Simulation summary

| Compound | Symmetry | System | observed | Theory | Result |
|---|---|---|---|---|---|
| NaCu2Te2 | No. 164 | - | - | r2SCAN | least plasma energy over polarisations 0.84 eV; ratio of the second-greatest to the greatest of the three principal plasma energies 1; share of sunlight that a flat surface absorbs 62 %; transmittance of daylight through a film 10 nm thick 84 %; plasmonic quality −ε1/ε2 at 633 nm 0.00; reflectance at 633 nm 34 % |
| orthorhombic distrontium germanide | No. 62 | - | volume = 33.67 Å³/atom (diffraction) | optB86b-vdW | volume 32.8 Å³ per atom |
| HfCrB4 | No. 191 | (10-12)-oriented surface | - | r2SCAN | surface energy 2.62 J/m² |
| Pd4As3Se5 | No. 146 | - | - | r2SCAN | phonon-limited resistivity at 300 K along the best direction in r2SCAN, with any correction for spin-orbit coupling 37.68 μΩ cm |
| SrCaFeTaO6 | No. 4 | - | - | r2SCAN | shear modulus 88 GPa; Young's modulus 226 GPa |
| Y2Rh3Ga5 | No. 72 | - | - | r2SCAN | magnetic moment 0.00 μB per atom |
| MnSnF6 | No. 148 | - | - | r2SCAN+rVV10 | free path beyond which half of the heat is carried at 300 K by the Boltzmann equation in r2SCAN 13.4 nm; share of the heat-carrying phonons' scattering that is by four-phonon collisions at 300 K by the Boltzmann equation in r2SCAN 15.0 % |
| chalcopyrite BeSiAs2 | No. 122 | - | - | HSE06 | least vertical distance from the electrons' band to the next, near its edge, in HSE06, up to 5 eV 0.00 eV |